First-principles data

PBEsol gives RbCdBr₃ [Pm3̄m, no. 221] a νH of 0.314, a longitudinal sound velocity vl (polycrystalline) of 3.220 km/s, a vt (polycrystal) of 1.676 km/s and a Debye temperature from elastic wave velocities of 175.2 K.

PBE gives B1 InN a νH of 0.251, a longitudinal sound velocity vl (polycrystalline) of 5.910 km/s, a vt (polycrystal) of 3.408 km/s and a Debye temperature from elastic wave velocities of 478.6 K. In experiments on InN (wurtzite, P63mc), the Debye temperature is 660 K (calorimetric, calorimetry).

WC predicts that ordered Zn₀.₂₅Cd₀.₇₅Se [P4̄3m, no. 215] has a νH of 0.363, a longitudinal sound velocity vl (polycrystalline) of 3.845 km/s, a vt (polycrystal) of 1.784 km/s and a Debye temperature from elastic wave velocities of 199.6 K.

revPBE gives TiC [Fm3̄m, no. 225] (in the VC lattice) a νH of 0.254, a longitudinal sound velocity vl (polycrystalline) of 11.31 km/s, a vt (polycrystal) of 6.495 km/s and a Debye temperature from elastic wave velocities of 1028 K. When unstrained TiC (Fm-3m) is measured, the Poisson's ratio is 0.19, the longitudinal speed of sound is 10.12 km/s (ceramic, ultrasonic pulse-echo), the transverse speed of sound is 6.1 km/s (ceramic, 96% dense, pulse-echo ultrasonic) and the Debye temperature is 935 K (300 K).